Calculated properties

formula, symmetry, system, method, remark, result, experiment
ZrNiSi2, Pmn2_1, -, PBE, -, unit-cell edge length a 3.877 angstrom; cell parameter along the b axis 5.717 angstrom; lattice parameter c 5.226 angstrom; density 5.910 g cm⁻³; ⟨dNN⟩ 2.465 angstrom; shortest Si–X distance (X in the first shell) 2.365 angstrom, -
Hf2ZrTiO8, C222, -, PBEsol, -, volume per atom 13.2 Å³ per atom, -
Sc3In2N5, R-3m, "ε_[0001] = -2.4%, uniaxial", PBEsol, -, calculated bandgap energy 1.20 eV, -
MgZn5O6, R3, -, MACE-MPA-0 (machine-learned potential), without LO-TO splitting, ω_max(Γ) 506 cm⁻¹, -
layered lithium cobalt oxide, R-3m, +1% biaxial strain parallel to (0001), MACE-MPA-0 (machine-learned potential), -, volume per atom 8.6 Å³ per atom, "unstrained LiCoO2 (R-3m): volume 8.04 Å³/atom (298 K, diffraction)"
EuBi3, P4/mmm, +1.5% biaxial strain in the (001) plane, r²SCAN, -, magnetic moment per atom 0.00 μ_B/atom, -
PbSi3C4, P3m1, -, PBEsol+SOC, -, directionally averaged hole effective mass (harmonic mean) 0.661 m0, -
FeSi-type ruthenium monosilicide, P2_13, -, PBEsol, -, volume per atom 12.9 Å³ per atom, -
ZrMoN2, P-6m2, -, MACE-MPA-0 (machine-learned potential), doubtful: it relaxed to a cell whose proportions differ from the given one's by over 8%, ΔHf -0.87 eV/atom, -
ScInO3, P6_3/mmc, -, LDA, without LO-TO splitting, ω_max(Γ) 655 cm⁻¹, -
delta-vanadium nitride, -, -, PBEsol, -, DOS within ~0.2 eV of EF 0.807 states/eV per atom; mean carrier speed at the Fermi energy 4.434 10⁵ m/s, -
CdHgZnS3, P3m1, -1.2% biaxial strain in the (0001) plane, GW (G0W0@PBE), -, calculated Eg^dir 1.034 eV, -
K2BiNbO6, P4/mmm, -, PBEsol, doubtful, DOS within ~0.2 eV of EF 0.154 states/eV per atom, -
Fe4PtPdNi2, Pmm2, -, EAM (force field), -, lowest optical phonon frequency at Γ (imaginary shown as negative) 99.62 cm⁻¹, -
W3SnSe6Te2, P-6m2, -, optB88-vdW, -, volume per atom 24.2 Å³ per atom, -
WMoS4, -, 2D form, HSE06, -, valence band maximum below the vacuum level 6.25 eV, -